{"compound": "rhombohedral Ca₂AuO₂Cl", "space_group": "R3̄m", "system": "biaxially strained by +2% in the (0001) plane", "method": "rSCAN", "volume [Å³ per atom]": 19.3}
{"compound": "monoclinic C₅H₅Cl₃Zr", "space_group": "P2₁/m", "system": "1.5 GPa", "method": "rVV10", "volume [Å³ per atom]": 13.4}
{"compound": "monoclinic Cu₂GeSn₃O₆", "space_group": "Cm", "method": "DFT-HSE06", "volume [Å³ per atom]": 16.0}
{"compound": "tetragonal YRh₄Si₆", "space_group": "I4̄2m", "method": "DFT-r2SCAN", "volume [Å³ per atom]": 16.1}
{"compound": "triclinic Ta₂AgO₆", "space_group": "P1̄", "method": "PET-OMat-S (machine-learned potential)", "volume [Å³ per atom]": 13.8}
{"compound": "tetragonal Ba₄SbTe₂I", "space_group": "I4/mmm", "method": "SG4", "volume [Å³ per atom]": 42.2}
{"compound": "tetragonal Co₅CuAl₄", "space_group": "P4/mmm", "system": "5 GPa", "method": "vdW-DF2", "remark": "doubtful", "volume [Å³ per atom]": 11.7}
{"compound": "trigonal MgBi₂O₆", "space_group": "P3̄1m", "method": "DFT-PBEsol", "volume [Å³ per atom]": 12.9}
{"compound": "rhombohedral CsLuCl₂Br₂", "space_group": "R3m", "method": "MACE-MPA-0 (machine-learned potential)", "volume [Å³ per atom]": 34.2}
{"compound": "As2S2Se", "space_group": "R-3m", "method": "r2SCAN+D3(BJ)", "volume [Å³ per atom]": 21.1}
{"compound": "MoWPt4", "space_group": "C2/m", "method": "PET-MAD-S 1.6 (machine-learned potential)", "volume [Å³ per atom]": 15.2}
{"compound": "orthorhombic Pb₄GaTaO₈", "space_group": "Cmmm", "system": "2 GPa", "method": "DFT-PBEsol", "volume [Å³ per atom]": 14.0}
{"compound": "tetragonal BeHgGe₂As₄", "space_group": "I4̄2m", "method": "DFT-PBEsol", "volume [Å³ per atom]": 22.2}
{"compound": "rhombohedral BeZn₄Se₂Te₃", "space_group": "R3m", "method": "DFT-HSE06", "volume [Å³ per atom]": 25.3}
{"compound": "BaAg2IrF8", "space_group": "P2/m", "system": "+1.5% biaxial strain in the (100) plane", "method": "DFT-PBEsol", "volume [Å³ per atom]": 15.6}
{"compound": "monoclinic Ir₂Ni₂Ge₃Si", "space_group": "Pm", "method": "PET-OMat-S (machine-learned potential)", "volume [Å³ per atom]": 14.7}
{"compound": "cubic NpMn₂", "space_group": "Fd3̄m", "method": "r2SCAN-L", "remark": "doubtful", "volume [Å³ per atom]": 14.5}
{"compound": "rhombohedral Fe₂AsI", "space_group": "R3m", "system": "1.5 GPa", "method": "rev-vdW-DF2", "volume [Å³ per atom]": 19.4}
{"compound": "A15 Zr₃Au", "space_group": "Pm3̄n", "system": "biaxially strained by -3% in the (110) plane", "method": "DFT-PBEsol", "volume [Å³ per atom]": 19.6, "experimental value": "unstrained Zr3Au (Pm-3n): volume = 20.64 Å³/atom (diffraction)"}
{"compound": "cubic Zr₄Ni₅Ag₃Sn₄", "space_group": "P4̄3m", "method": "r2SCAN+rVV10", "volume [Å³ per atom]": 16.7}
{"compound": "tetragonal Co₂Pd₂Fe₃", "space_group": "I4mm", "method": "PET-OMat-S (machine-learned potential)", "remark": "doubtful: it relaxed to a cell whose proportions differ from the given one's by over 8%", "volume [Å³ per atom]": 12.8}
{"compound": "zincblende BAs", "method": "DFT-r2SCAN", "volume [Å³ per atom]": 13.7, "experimental value": "volume = 13.63 Å³/atom (diffraction)"}
{"compound": "KSbF6", "space_group": "Fm-3m", "system": "+0.5% uniaxial strain along [001]", "method": "PET-MAD-S 1.6+D3(BJ) (machine-learned potential)", "volume [Å³ per atom]": 22.7}
{"compound": "trigonal RbAg₂TlSe₂", "space_group": "P3̄m1", "method": "DFT-r2SCAN", "volume [Å³ per atom]": 27.9}
{"compound": "tetragonal Ti₃Co₄", "space_group": "I4/mmm", "method": "AM05", "volume [Å³ per atom]": 12.5}
{"compound": "orthorhombic Sc₂Se₃", "space_group": "Fddd", "system": "uniaxially strained by +1.5% along [001]", "method": "DFT-PBEsol", "volume [Å³ per atom]": 23.4}
{"compound": "orthorhombic W₂Co₃Ag₃", "space_group": "Amm2", "system": "7.5 GPa", "method": "DFT-PBEsol", "volume [Å³ per atom]": 13.5}
{"compound": "Ni3CdAl2", "space_group": "P4/mmm", "method": "PET-OMat-S (machine-learned potential)", "volume [Å³ per atom]": 13.1}
{"compound": "orthorhombic Ti₃Ru₄Ge₄", "space_group": "Immm", "method": "DFT-r2SCAN", "volume [Å³ per atom]": 15.5}
{"compound": "Nb3CrC3", "space_group": "R3m", "method": "DFT-r2SCAN", "volume [Å³ per atom]": 11.6}
{"compound": "tetragonal PtAgIr₆", "space_group": "P4/mmm", "method": "optB88-vdW", "volume [Å³ per atom]": 15.1}
{"compound": "tetragonal Sr₃TiSnO₇", "space_group": "I4mm", "method": "DFT-r2SCAN", "volume [Å³ per atom]": 13.6}